{"formula": "Sc2OS2", "sg": "P4/nmm, No. 129", "xc": "r2SCAN+D3(BJ)", "atomic volume [Å3/atom]": 17}
{"formula": "HgCd4S5", "sg": "Imm2, No. 44", "xc": "r2SCAN", "atomic volume [Å3/atom]": 26}
{"formula": "Y4O3", "sg": "Fmmm, No. 69", "xc": "MACE-MPA-0 (machine-learned potential)", "atomic volume [Å3/atom]": 16}
{"formula": "CoNbGe", "sg": "Pnma, No. 62", "xc": "SevenNet-l3i5 (machine-learned potential)", "atomic volume [Å3/atom]": 14}
{"formula": "Y2Se3", "sg": "C2/c, No. 15", "xc": "PBEsol", "atomic volume [Å3/atom]": 28}
{"formula": "CuGe2P3", "sg": "Imm2, No. 44", "xc": "SevenNet-l3i5 (machine-learned potential)", "atomic volume [Å3/atom]": 20}
{"formula": "Ba2AuO4", "sg": "I4/mmm", "xc": "PBEsol", "atomic volume [Å3/atom]": 16}
{"formula": "TlAuS2", "sg": "P4/mbm, No. 127", "xc": "PBEsol", "atomic volume [Å3/atom]": 24}
{"formula": "Ta8Co", "sg": "I4/mmm", "xc": "HSE06", "atomic volume [Å3/atom]": 17}
{"formula": "L12 Pt3Tm", "measured": "volume = 16.48 Å³/atom (diffraction)", "xc": "PBEsol", "atomic volume [Å3/atom]": 16}
{"formula": "Bi2SrBaLi2", "sg": "C2/m, No. 12", "xc": "HSE06", "atomic volume [Å3/atom]": 31}
{"formula": "GaHg2V", "sg": "P4/mmm, No. 123", "xc": "PBEsol", "atomic volume [Å3/atom]": 17}
{"formula": "Co2FeAlMn4C8", "sg": "C2, No. 5", "xc": "HSE06", "remark": "doubtful", "atomic volume [Å3/atom]": 11}
{"formula": "Zn6NbTi5", "sg": "Immm, No. 71", "xc": "r2SCAN", "remark": "doubtful", "atomic volume [Å3/atom]": 15}
{"formula": "HgCu2SiSeSTe2", "sg": "Cm, No. 8", "xc": "r2SCAN", "atomic volume [Å3/atom]": 24}
{"formula": "Rb4NiO4", "sg": "C2/m", "xc": "r2SCAN", "atomic volume [Å3/atom]": 20}
{"formula": "LaPd4Sn6", "sg": "I-42m", "xc": "r2SCAN+D3(BJ)", "atomic volume [Å3/atom]": 22}
{"formula": "Al6NiCoPt2", "sg": "Pm, No. 6", "xc": "PBEsol", "atomic volume [Å3/atom]": 15}
{"formula": "SnO2", "sg": "Fd-3m, No. 227", "measured": "SnO2 (P42/mnm): volume = 11.92 Å³/atom (diffraction)", "xc": "LDA", "atomic volume [Å3/atom]": 15}
{"formula": "Mo3TaTi", "sg": "Fmm2, No. 42", "xc": "PET-MAD-S 1.6 (machine-learned potential)", "atomic volume [Å3/atom]": 16}
{"formula": "Ag2Au6Sn", "sg": "Imm2", "xc": "SevenNet-l3i5 (machine-learned potential)", "atomic volume [Å3/atom]": 19}
{"formula": "BaCoF6", "sg": "R-3m", "xc": "r2SCAN", "atomic volume [Å3/atom]": 14}
{"formula": "Mg3HgTeSe3", "sg": "R3m", "xc": "PBEsol", "atomic volume [Å3/atom]": 28}
{"formula": "LaYN2", "sg": "P4/mmm", "xc": "WC", "atomic volume [Å3/atom]": 16}
{"formula": "Al3CuCoRh", "sg": "Amm2, No. 38", "xc": "PBEsol", "atomic volume [Å3/atom]": 12}
{"formula": "Sn2Pb2S3Te", "sg": "Amm2, No. 38", "xc": "r2SCAN+rVV10+SOC", "atomic volume [Å3/atom]": 27}
{"formula": "Mn2CrSi", "sg": "P4/mmm, No. 123", "xc": "r2SCAN", "atomic volume [Å3/atom]": 11}
{"formula": "Ni2RhBa2", "sg": "R-3m, No. 166", "xc": "PET-OMat-S (machine-learned potential)", "atomic volume [Å3/atom]": 30}
{"formula": "Cd4TeS2Se", "sg": "Cm, No. 8", "xc": "Stillinger-Weber (force field)", "atomic volume [Å3/atom]": 28}
{"formula": "Pb4MgS2Se3", "sg": "R3m, No. 160", "xc": "r2SCAN", "atomic volume [Å3/atom]": 27}
{"formula": "B1 CdS", "measured": "CdS (F-43m): volume = 24.81 Å³/atom (diffraction)", "xc": "PET-OMat-S (machine-learned potential)", "atomic volume [Å3/atom]": 21}
{"formula": "In2MgSr2", "sg": "P4/mbm, No. 127", "xc": "r2SCAN", "atomic volume [Å3/atom]": 33}